Crystal & Space group & experimental value & Functional & Remark & Result \\
\hline
ordered Ga$_{0.75}$Al$_{0.25}$N & Cm & Ga0.75Al0.25N (alloy, P63mc): band gap = 3.95 eV (film, 106 nm, 300 K, spectroscopic ellipsometry) & GGA-PBEsol & - & theoretical smallest direct gap 2.080 eV \\
ordered Ta$_{0.8}$Nb$_{0.2}$N & P$\bar{6}$m2 & - & WC & doubtful: it includes the strain energy of another functional's geometry & formation energy -1.36 eV per atom \\